Simulation summary

Formula; Symmetry; System; Functional; Mean atomic volume [A^3/atom]; observed
VCr3Si4; R3; -; DFT-PBE; 12.4; -
α-gallium oxide; R-3c; -; PET-OMAD-S (machine-learned potential); 9.7; Ga2O3 (C2/m): volume = 10.44 Å³/atom (273 K, diffraction)
FeCo; Cmmm; +0.75% uniaxial strain along [001]; MEAM (force field); 11.4; unstrained FeCo (Pm-3m): volume = 11.66 Å³/atom (diffraction)
Y6ScInN8; C2/m; -1% biaxial strain in the (001) plane; PET-OMat-S (machine-learned potential); 13.9; -
Hf2WSiO8; P3m1; at 2 GPa; MACE-MPA-0 (machine-learned potential); 25.4; -
Ti2LaKO6; I-42m; -1.5% biaxial strain in the (001) plane; DFT-PBEsol; 11.5; -
Pb2LiCsCl6; P4/mmm; -; DFT (LDA); 33.7; -
hexagonal-diamond Ge; P63/mmc; -; GFN1-xTB (tight binding); 24.3; Ge (Fd-3m): volume = 22.64 Å³/atom (298 K, diffraction)
Si5C4Ge; R3m; -; DFT-PBEsol; 11.9; -
zinc sulfate; I-4; -; DFT-PBE; 15.9; ZnSO4 (Pnma): volume = 11.48 Å³/atom (diffraction)
Nb5HfN6; P-6m2; -; PET-MAD-S 1.6 (machine-learned potential); 10.8; -
Sn2Ge2S7Se; P3m1; at 2 GPa; PET-OMAD-S+D3(BJ) (machine-learned potential); 19.0; -